DFT-r2SCAN run on Pb3WO6 in Pc, no. 7 finished: net magnetization = 0.00 μB per atom
DFT-r2SCAN run on KCo2Sn2 in I4/mmm, no. 139 finished: net magnetization = 0.78 μB per atom
DFT-r2SCAN run on MnCr2SeS3 in Cm, no. 8 finished: net magnetization = 1.57 μB per atom [experiment: MnCr2SeS3 (spinel, Fd-3m): saturation moment per atom 0.42 μB (1.5 K, extrapolated to zero field, magnetization)]
DFT-r2SCAN run on Li4GaSbO6 in C2, no. 5 finished: net magnetization = 0.00 μB per atom
DFT-r2SCAN run on ordered Ba1.5Sr0.5ZnWO6 in R3m, no. 160 finished: net magnetization = 0.00 μB per atom
DFT-r2SCAN run on thallium trifluoride (TlF3) in Pm-3m, no. 221 finished: net magnetization = 0.00 μB per atom
r²SCAN+U run on CsCrO2 in C2/m, no. 12 finished: net magnetization = 0.00 μB per atom
r²SCAN+rVV10 run on C16 Zr2Ni finished: net magnetization = 0.00 μB per atom
DFT-r2SCAN run on SrEuSe4 in P4/nbm, no. 125 finished: net magnetization = 1.17 μB per atom
HSEsol run on CsBa2BiCl2 in P-3m1, no. 164 finished: net magnetization = 0.00 μB per atom
DFT-r2SCAN run on UCoAs2 in P4/nmm, no. 129 (remark: the magnetic order is undecided) finished: net magnetization = 0.14 μB per atom [experiment: net moment 0.45 μB/atom (roughly)]
DFT-r2SCAN run on V2W3C5 in P-6m2, no. 187 finished: net magnetization = 0.00 μB per atom